Computed values

Q: What does SCAN give for tetragonal AlB3N4 in P-4m2 (biaxial ε∥ = -1.5%, (110) plane)?
A: The calculated Eg (direct) is 3.872 eV.

Task: estimate the GGA-PBEsol result for monoclinic HfO2.
Answer: atomic volume 11.3 Å³/atom
In the lab, it shows a volume of 11.53 Å³/atom (diffraction).

Q: What does DFT-LDA give for orthorhombic Na2GeO3 in Cmc2_1 (10 GPa)?
A: The calculated Eg (direct) is 3.885 eV.

Task: estimate the GGA-PBE result for rhombohedral SnZnO3 in R3c (biaxial ε∥ = +1%, (0001) plane).
Answer: strain energy 2.180 meV per atom and average in-plane normal stress (+ tensile, − compressive) 3.156 GPa

Task: estimate the DFT-LDA result for orthorhombic Pt2VSi3 in Pmc2_1.
Answer: atomic volume 13.9 Å³/atom

Task: estimate the PET-OMAD-S (machine-learned potential) result for CsInS2 in I-42d.
Answer: bulk modulus K 25 GPa

Q: What does GGA-PBEsol give for CdHgS2 in P3m1 (remark: doubtful: the gap is so narrow that the bands may be crossed or inverted)?
A: The calculated Eg (direct) is 0.119 eV.

Task: estimate the GGA-PBE result for rhombohedral Al2Ga3As4Sb in R3m.
Answer: bulk modulus K 59 GPa

Task: estimate the GGA-PBE result for trigonal VZr3Hf2N6 in P3m1.
Answer: density ρ 9.262 g/cm³, mean NN distance 2.238 angstrom, unit-cell parameter a 3.120 angstrom, unit-cell parameter c 16.28 angstrom and average of the 6 shortest interatomic distances from the V site 2.175 angstrom

Q: What does SevenNet-0 (machine-learned potential) give for cubic PbSnBa6O2 in Fm-3m?
A: The shear modulus (VRH average) is 15.83 GPa, the polycrystalline Young's modulus (Hill) is 42.22 GPa, the C11 is 61.18 GPa, the C12 is 32.72 GPa, the C44 is 17.00 GPa and the Hill-averaged Poisson ratio is 0.333.

Q: What does MACE-MPA-0 (machine-learned potential) give for Co2PdFe in P21/m (-2.25% biaxial strain in the (001) plane, other dimensions held)?
A: The strain energy is 13.56 meV per atom and the average in-plane normal stress (+ tensile, − compressive) is -8.211 GPa.

Task: estimate the PET-OMat-S (machine-learned potential) result for cubic NbP in Fm-3m.
Answer: formation energy from the elements -0.58 eV per atom